* SrAg₂O₂ [I4₁/amd]: AM05 calculated smallest direct gap 1.444 eV
* Ca₂ZnN₂ [I4/mmm]: HSE06@PBE calculated smallest direct gap 1.953 eV [expt.: smallest direct gap = 1.9 eV (crystalline Ca2ZnN2, powder)]